Computed values

In$_{2}$B$_{4}$As$_{3}$Bi$_{3}$ (space group P3m1)
functional: HSE06 hybrid DFT
atomic volume: 21.7 A^3/atom

BiCaBaSbO$_{6}$ (space group R3)
functional: r2SCAN meta-GGA
atomic volume: 15.0 A^3/atom

CaAg2SiSe3S (space group P1)
functional: DFT-LDA
remark: doubtful: it relaxed to a cell whose proportions differ from the given one's by over 8%
atomic volume: 22.0 A^3/atom

Sn$_{2}$Rh (space group Fm$\bar{3}$m), -2% equibiaxial strain in (001)
functional: DFT (PBEsol)
atomic volume: 20.7 A^3/atom
measured: unstrained Sn2Rh (I4/mcm): volume 19.25 Å³/atom (diffraction)

ordered InP$_{0.75}$Sb$_{0.25}$ (space group I$\bar{4}$2m)
functional: r2SCAN meta-GGA
atomic volume: 27.9 A^3/atom

B20 MnSi (space group P2$_{1}$3)
functional: PET-OMat-S (machine-learned potential)
atomic volume: 11.6 A^3/atom
measured: volume 11.82 Å³/atom (diffraction)

AlSc$_{4}$AgSe$_{8}$ (space group P$\bar{4}$2m)
functional: HSE06 hybrid DFT
atomic volume: 29.4 A^3/atom

GaAl$_{2}$In$_{3}$Sb$_{6}$ (space group P31m), +1.5% equibiaxial strain in (0001)
functional: DFT-LDA
atomic volume: 31.6 A^3/atom

Tl3Ga3SeS2Te3 (space group P1), at 2 GPa
functional: DFT-LDA
atomic volume: 24.3 A^3/atom

Cu2CdSnSTe3 (space group Cm), at 2 GPa
functional: DFT (PBEsol)
atomic volume: 26.1 A^3/atom

HfSH$_{2}$ (space group R3m)
functional: TM
atomic volume: 10.7 A^3/atom

CN$_{2}$OS$_{2}$ (space group P2$_{1}$2$_{1}$2$_{1}$)
functional: r2SCAN+D3(BJ)
remark: doubtful
atomic volume: 17.4 A^3/atom

Zn$_{8}$Hg (space group I4/mmm)
functional: MACE-MPA-0 (machine-learned potential)
atomic volume: 16.1 A^3/atom

InGa3AsP3 (space group R3m)
functional: HSE12
atomic volume: 22.2 A^3/atom

Li2YScSe2S2 (space group P2/m)
functional: r2SCAN meta-GGA
atomic volume: 20.6 A^3/atom

ordered InSe$_{2.5}$S$_{0.5}$ (space group P1)
functional: DFT-LDA
atomic volume: 25.8 A^3/atom

ordered Cd$_{0.25}$Zn$_{0.75}$Se (space group P$\bar{4}$m2)
functional: DFT-LDA
atomic volume: 22.9 A^3/atom

Cd3ZnSe4 (space group I-42m)
functional: r2SCAN meta-GGA
atomic volume: 27.2 A^3/atom

Nb3VAu3 (space group P-6m2)
functional: r2SCAN meta-GGA
remark: not the ground state
atomic volume: 17.7 A^3/atom

Al$_{4}$In$_{3}$P$_{4}$As$_{3}$ (space group R3m)
functional: PET-OMat-S (machine-learned potential)
atomic volume: 24.3 A^3/atom

CuRh$_{2}$W (space group I4/mmm)
functional: r2SCAN meta-GGA
atomic volume: 13.6 A^3/atom

NbLiO$_{2}$ (space group R3m)
functional: r2SCAN meta-GGA
atomic volume: 9.6 A^3/atom
measured: NbLiO2 (P63/mmc): volume 9.66 Å³/atom (diffraction)

ordered Sr$_{0.5}$Ba$_{0.5}$Br (space group R$\bar{3}$m)
functional: r2SCAN-L
atomic volume: 46.7 A^3/atom

V4Mo3 (space group R-3m)
functional: r2SCAN+D3(BJ)+SOC
atomic volume: 13.9 A^3/atom

FeCaO$_{2}$ (space group C2/m)
functional: HSE06 hybrid DFT
atomic volume: 12.5 A^3/atom
measured: FeCaO2 (P4/mmm): volume 12.69 Å³/atom (diffraction)

Na (space group Im-3m), -2.25% biaxial strain in the (111) plane
functional: HSE06 hybrid DFT
remark: doubtful: the k-mesh, or the interpolation on it, may be too coarse
atomic volume: 36.2 A^3/atom
measured: unstrained Na (Im-3m): volume 37.98 Å³/atom (78 K, diffraction)

2H-YCuO2 (space group P63/mmc), at 2.5 GPa
functional: DFT (PBEsol)
atomic volume: 14.8 A^3/atom

MnCa$_{2}$O$_{3}$ (space group Immm)
functional: r2SCAN+rVV10
atomic volume: 12.5 A^3/atom

Ga$_{2}$Ti$_{2}$La (space group I4/mmm)
functional: MS-PBEl
atomic volume: 21.4 A^3/atom

InAgMgSi (space group Cm)
functional: DFT (PBEsol)
atomic volume: 20.3 A^3/atom

Cu$_{2}$YLaO$_{2}$Te$_{2}$ (space group P4mm)
functional: B1WC
atomic volume: 18.9 A^3/atom

Ca2AgIn (space group Fm-3m)
functional: r2SCAN meta-GGA
atomic volume: 26.8 A^3/atom